Simulation summary

| formula | symmetry | case | functional | remark | result | expt. |
|---|---|---|---|---|---|---|
| α-Sn | Fd-3m | - | rSCAN | doubtful | N(E) within ~0.2 eV of E_F 0.029 states/eV per atom | - |
| cubic Li2AgGe | #216 | - | DFT-LDA | - | N(E) within ~0.2 eV of E_F 0.256 states/eV per atom; average band velocity magnitude at E_F 9.729 10⁵ m/s | - |
| trigonal HgAl2C2 | #164 | - | TPSS | - | N(E) within ~0.2 eV of E_F 0.146 states/eV per atom | - |
| cubic Cu3Al | #223 | lattice parameters set to Mo3Al values | AM05 | doubtful | N(E) within ~0.2 eV of E_F 0.294 states/eV per atom | - |
| W2GeSi3 | P4mm | - | GGA-PBE | - | N(E) within ~0.2 eV of E_F 0.124 states/eV per atom | - |
| rock-salt ZrN | #225 | ε_[110] = +1.5%, uniaxial | r²SCAN | - | N(E) within ~0.2 eV of E_F 0.326 states/eV per atom; average band velocity magnitude at E_F 10.30 10⁵ m/s; direction-averaged Drude plasma frequency 8.795 eV; direction-averaged ρλ 6.814 10⁻¹⁶ Ω m²; energy relative to the unstrained structure 2.704 meV per atom; uniaxial stress (tension positive) 4.962 GPa | ZrN (Fm-3m): plasma energy 7.35 eV (film, 295 K, Drude-Lorentz fit to published optical spectra) |
| delta-Al3Ni2 | - | - | PW91 | - | N(E) within ~0.2 eV of E_F 0.269 states/eV per atom | - |
| LuRh3B | Pm-3m | on the lattice of ScRh3B | GGA-PBEsol | - | N(E) within ~0.2 eV of E_F 0.618 states/eV per atom; direction-averaged Drude plasma frequency 3.932 eV; direction-averaged ρλ 11.70 10⁻¹⁶ Ω m² | - |
| tetragonal NbVMo | #107 | - | GGA-PBEsol | - | N(E) within ~0.2 eV of E_F 0.956 states/eV per atom; average band velocity magnitude at E_F 4.565 10⁵ m/s; VRH shear modulus G 46.53 GPa; Young's modulus E in the Hill approximation 130.2 GPa; elastic stiffness coefficient c11 346.5 GPa; elastic stiffness coefficient c12 150.0 GPa | NbVMo (alloy, Im-3m): shear modulus 61.1 GPa (Hill average of constants from in-situ neutron diffraction), Young's modulus 167.9 GPa (Hill average of constants from in-situ neutron diffraction) |
| hcp Y | P63/mmc | +1.5% biaxial strain in the (0001) plane, other dimensions held | r²SCAN | - | N(E) within ~0.2 eV of E_F 1.869 states/eV per atom; average band velocity magnitude at E_F 2.827 10⁵ m/s; direction-averaged Drude plasma frequency 3.824 eV; unscreened plasma energy in the basal plane 3.135 eV; intraband plasma frequency ω_p (E ∥ c) 4.922 eV; direction-averaged ρλ 11.16 10⁻¹⁶ Ω m² | - |
| tetragonal TiRu2Cu | #123 | - | GGA-PBE | - | N(E) within ~0.2 eV of E_F 1.164 states/eV per atom; average band velocity magnitude at E_F 2.732 10⁵ m/s | - |
| bcc Mo | - | - | GGA-PBEsol | - | N(E) within ~0.2 eV of E_F 0.622 states/eV per atom; average band velocity magnitude at E_F 8.047 10⁵ m/s; VRH shear modulus G 128.8 GPa; Young's modulus E in the Hill approximation 335.2 GPa; elastic stiffness coefficient c11 497.8 GPa; elastic stiffness coefficient c12 171.6 GPa | shear modulus 125.6 GPa, Young's modulus 317 GPa (bcc, 293 K), C11 455 GPa (single crystal), C12 173 GPa (bcc) |
| trigonal Ti2TaC3 | #164 | - | GGA-PBE | - | N(E) within ~0.2 eV of E_F 0.250 states/eV per atom | - |
| Cu2AgSn | P-6m2 | - | GGA-PBE | - | N(E) within ~0.2 eV of E_F 0.425 states/eV per atom; average band velocity magnitude at E_F 8.962 10⁵ m/s | - |
| Lu | P63/mmc | - | GGA-PBE | - | N(E) within ~0.2 eV of E_F 1.703 states/eV per atom; average band velocity magnitude at E_F 3.039 10⁵ m/s | - |
| tetragonal Ti2In | #139 | lattice parameters set to Ti2Cd values | PBE+SOC | - | N(E) within ~0.2 eV of E_F 1.114 states/eV per atom; average band velocity magnitude at E_F 2.840 10⁵ m/s | - |